When Co2Sb3 (space group R-3c) (on the lattice of Mo2Sb3) is calculated with PBEsol+DMFT, the largest lasting moment of a d shell in the paramagnet is 0.224 μB, the largest instantaneous moment of a d shell is 1.407 μB and the mass enhancement of the quasiparticles is 1.354. We ran rev-vdW-DF2 on tritin tetroxide (Sn3O4) (space group P21/c, No. 14) (under biaxial strain of -3% in the (100) plane) and found that its volume is 16.1 Å³ per atom. When TiAu2 (space group I4/mmm, No. 139) (under biaxial strain of -0.75% in the (110) plane) is calculated with DFT-r2SCAN, the volume is 16.7 Å³ per atom. Experimentally, unstrained TiAu2 (I4/mmm) has a volume of 16.74 Å³/atom (diffraction). We ran PET-OMat-S (machine-learned potential) on Nb2VSi2 (space group P4/mbm, No. 127) (remark: without LO-TO splitting) and found that its top optical phonon is 478 cm⁻¹. We ran WC on L10 RhMn (space group P4/mmm) and found that its calculated band gap is 0.00 eV. When NiNa2Mn2O6 (space group R3, No. 146) is calculated with PET-OMat-S+D3(BJ) (machine-learned potential), the lowest optical phonon at the zone centre (negative if imaginary) is 125.0 cm⁻¹. We ran DFT-PBEsol on cadmium telluride (CdTe) (space group P6422, No. 181) and found that its elastic constant C44 is 19.01 GPa, its Poisson's ratio (Hill average) is 0.337, its longitudinal speed of sound in a polycrystal is 3.267 km/s, its transverse speed of sound in a polycrystal is 1.618 km/s and its elastic Debye temperature is 173.3 K. Experiment gives CdTe (sphalerite, F-43m) a Debye temperature of 158 K (best fit to thermal property data). Experiment gives CdTe (zincblende, F-43m) a Poisson's ratio of 0.41, a longitudinal speed of sound of 3.35 km/s and a transverse speed of sound of 1.7 km/s (300 K). We ran SevenNet-0 (machine-learned potential) on Zr2NiSi3 (space group P63/mmc) and found that its bulk modulus is 171 GPa.